Simulation summary

Experimentally, Rb4SnS4 (P-43n) has a volume of 33.81 Å³/atom (294 K, diffraction). We ran PET-OMat-S (machine-learned potential) on Rb₄SnS₄ in P4̄3m, #215 and found that its volume is 35.5 Å³ per atom.
We ran PET-OMat-S (machine-learned potential) on CaGeSi (112̄0) in R3m, #160 (5.9 Å slab) and found that its surface energy is 0.79 J/m².
We ran r2SCAN+D3(BJ) on NbMoS4 in Cm and found that its lattice constant a is 12.16 Å, its lattice constant b is 3.263 Å and its lattice constant c is 5.655 Å.
When Ge7C in P-43m is calculated with LDA, the bulk modulus is 89 GPa.
When neutral Mg_{Zn} (site 2 of 4) in ordered Mg₀.₃₇₅Zn₀.₆₂₅O in Cm, #8 (supercell size: 32 atoms) is calculated with HSE06, the calculated widest gap near the Fermi level is 3.505 eV and the calculated gap between filled and empty levels is 3.505 eV.
When LaIrSi₃ in I4mm, #107 is calculated with r2SCAN+rVV10, the density of states within about 0.2 eV of the Fermi level is 0.300 states/eV per atom.
We ran r2SCAN+D3(BJ) on neutral V_{In} in InSb (32-atom supercell, In-rich conditions) (remark: doubtful: it includes the strain energy of another functional's geometry) and found that its formation energy is 2.97 eV.
Experiment gives HfO2 (phase not stated) an electron affinity of 2.7 eV. We ran PBE on t-HfO₂ (100) (9.0 Å slab) and found that its electron affinity is 1.95 eV.